DFT-HSE06 gives BeCN2 [Cmc21] a calculated minimum direct energy gap of 3.48 eV.
DFT-HSE06 predicts that α-TeO2 has a calculated minimum direct energy gap of 4.20 eV, a mass density of 5.75 g/cc and an energy above the convex hull of competing phases of 12 meV atom⁻¹. In experiments on TeO2 (P41212), the smallest direct gap is 3.79 eV (alpha-TeO2 (paratellurite), powder, diffuse reflectance spectroscopy) and the density is 5.9 g/cm³ (paratellurite, single crystal, 293 K).